Computed values

## Ba2Br2CN2 [#12]
rev-vdW-DF2 results
energy of formation: -1.52 eV per atom

## Br8Na6Sr [#225]
DFT-r2SCAN results
volume: 28.9 Å³ per atom

## GaAsO4 [P21/c]
DFT-r2SCAN results
density: 6.08 g/cm³
energy above competing phases: 23 meV/atom
cohesive energy: 4.47 eV/atom
measured: GaAsO4 (hexagonal, P3121): density = 4.2 g/cm³ (calculated from X-ray cell)

## Cd2Hg2Se5Zn [#5]
DFT-HSE06 results
calculated band gap: 0.93 eV

## Eu2O4Si [#14]
DFT-r2SCAN results
volume: 13.8 Å³ per atom
measured: Eu2O4Si (Pnma): volume = 14.10 Å³/atom (diffraction)

## AcNi2Sn2 [#70]
DFT-r2SCAN results
root-mean-square Fermi velocity: 3.47 10⁵ m/s
ratio of the middle to the lowest plasma frequency: 1.06

## As4Te3 [R-3m]
r²SCAN+rVV10 results
volume: 26.0 Å³ per atom

## CsHg2 [Imma], no spin
DFT-r2SCAN results
density: 7.72 g/cm³
cohesive energy: 0.83 eV/atom
states at Fermi level: 0.647 per eV per atom